Calculated properties

Mn2CoAl [P4mm]
functional: PBEsol+SOC
magnetic moment per atom: 1.68 Bohr magnetons per atom
lab value: Mn2CoAl (inverse Heusler, F-43m): saturation moment per atom = 0.487 μB (arc-melted)

V2FeNi9 [Immm]
functional: r2SCAN meta-GGA
magnetic moment per atom: 0.41 Bohr magnetons per atom

BaAgCu [P-6m2]
functional: r2SCAN+D3(BJ)-ATM
electronic DOS in a window of about ±0.2 eV centered on the Fermi energy: 0.416 states/eV per atom
avg. Fermi velocity vF: 5.609 10⁵ m/s
Drude plasma energy ħω_p averaged over directions: 4.085 eV
ωp (basal plane): 4.419 eV
c-axis Drude plasma frequency: 3.317 eV
direction-averaged ρλ: 21.44 10⁻¹⁶ Ω m²

BaPt2Zn4 [I4/mmm]
functional: HSE06 hybrid DFT
atomic volume: 17.8 Å³ per atom

Pb2SeTe [R-3m], biaxially strained by +3% in the (0001) plane
functional: AK13
theoretical band-gap energy: 1.28 eV
lab value: unstrained PbSe0.5Te0.5 (alloy, Fm-3m): band gap = 0.3 eV (300 K, optical gap)

NbPdPt [I4mm]
functional: r2SCAN meta-GGA
E_form: -0.61 eV per atom

chalcopyrite CuGaSe2, biaxially strained by +1.5% in the (110) plane
functional: PET-OMat-S+D3(BJ) (machine-learned potential)
minimum optical phonon frequency ω_min at the Γ point (imaginary modes negative): 56.01 cm-1

In4Ga2P3As3 [Pmm2]
functional: r2SCAN meta-GGA
atomic volume: 25.1 Å³ per atom

Y2IrAuC [P4/mmm]
functional: DFT (PBEsol)
ab-plane ρ × λ: 18.18 10⁻¹⁶ Ω m²
out-of-plane (c-axis) ρλ product: 14.99 10⁻¹⁶ Ω m²
polycrystalline Poisson's ratio ν (Hill average): 0.297
longitudinal sound velocity vl (polycrystalline): 4.597 km/s
transverse sound velocity vt of the polycrystalline aggregate: 2.470 km/s
Debye temperature ΘD from the average sound velocity: 309.3 K

LiHgBr3 [C2/m]
functional: r2SCAN+D3(BJ)
volumetric mass density: 5.140 g/cm³
mean distance to the closest neighbouring atom: 2.599 angstrom
unit-cell parameter a: 13.40 angstrom
unit-cell parameter b: 3.966 angstrom
lattice constant c: 10.88 angstrom
β angle of the conventional unit cell: 91.72 °

Al3GaP2AsSb [Pmm2]
functional: DFT (PBEsol)
incompressibility: 72 GPa

La6Al2O [Fm-3m], -0.75% strain applied along the [110] axis
functional: MACE-MPA-0 (machine-learned potential)
E_strained − E_unstrained: 0.275 meV/atom
σ (uniaxial, tension positive): -0.417 GPa